Calculated properties

rVV10 gives cadmium cyanamide (CdCN2) (C2/m, No. 12) a max. Γ phonon freq. (computed cell) of 1966 cm-1. LDA gives zincblende cadmium selenide (F-43m, No. 216) a max. Γ phonon freq. (computed cell) of 192.4 cm-1, a ν_VRH of 0.371, an aggregate compressional wave velocity VP of 3.717 km s⁻¹, a speed of sound (shear waves, polycrystal) of 1.685 km s⁻¹ and a Debye temperature (elastic) of 187.8 K. In experiments on CdSe (P63mc), the Poisson's ratio is 0.37, the longitudinal speed of sound is 3.86 km/s (300 K), the transverse speed of sound is 1.622 km/s (polycrystal, 295 K, ultrasonic pulse-echo) and the Debye temperature is 180 K. PBEsol predicts that Be2TeO (Cmmm, No. 65) has a max. Γ phonon freq. (computed cell) of 775.7 cm-1. r2SCAN gives Cs2Na2Mg4Sb3As (I4mm, No. 107) a max. Γ phonon freq. (computed cell) of 316.7 cm-1 and an energy relative to the composition-weighted average of CsNaMg2Sb2 and CsNaMg2As2 in their P4mm forms of 16.20 meV/atom. HSE06 gives Cs2KRbAg2Sb2 (Pm) a max. Γ phonon freq. (computed cell) of 183.9 cm-1 and an energy relative to the composition-weighted average of CsRbAgSb and CsKAgSb in their Ama2 forms of -0.066 meV/atom. HSE06 predicts that TiAg3 (P63/mmc, No. 194) (remark: doubtful) has a max. Γ phonon freq. (computed cell) of 205.1 cm-1 and an enthalpy of mixing ΔH_mix with respect to pure P63/mmc titanium and P63/mmc silver of 150.7 meV/atom. r2SCAN predicts that Sn2Pb2S3Se (Pmmm, No. 47) has a max. Γ phonon freq. (computed cell) of 207.3 cm-1. MACE-MPA-0 (machine-learned potential) predicts that WCoPtNi (P-1, No. 2) has a max. Γ phonon freq. (computed cell) of 242.2 cm-1. PBEsol predicts that cubic germanium telluride (Fm-3m, No. 225) has a max. Γ phonon freq. (computed cell) of 88.43 cm-1. r2SCAN predicts that MoW3O8 (Pm-3m, No. 221) has a max. Γ phonon freq. (computed cell) of 703.7 cm-1 and a largest atomic spin magnetic moment of 1.529 μB. GAM predicts that α-cristobalite aluminum phosphate has a max. Γ phonon freq. (computed cell) of 1208 cm-1. EAM (force field) gives PdPt3Al8 (Pm-3m) a max. Γ phonon freq. (computed cell) of 296.9 cm-1 and an energy relative to the composition-weighted average of PdAl2 and PtAl2 in their Fm-3m forms of 15.43 meV/atom.